DFT results

Task: estimate the rigid-ion Morse (force field) result for BST50 (BaSrTi₂O₆) (#38) (under uniaxial strain of +1.5% in the [001] direction) (remark: doubtful).
Answer: volume per atom 12.5 Å^3/atom

Experiment gives unstrained AgSnF6 (P-1) a volume of 14.73 Å³/atom (diffraction).
Q: What does LDA give for AgSnF6 (P-1) (-1.5% biaxial strain in the (001) plane)?
A: The volume per atom is 13.2 Å^3/atom.

Q: What does PET-OMAD-S (machine-learned potential) give for MgNi₂AgGe₂ (#31)?
A: The volume per atom is 14.6 Å^3/atom.

Task: estimate the PBEsol result for Na₂Ta₂O₃S₃ (#146).
Answer: volume per atom 16.1 Å^3/atom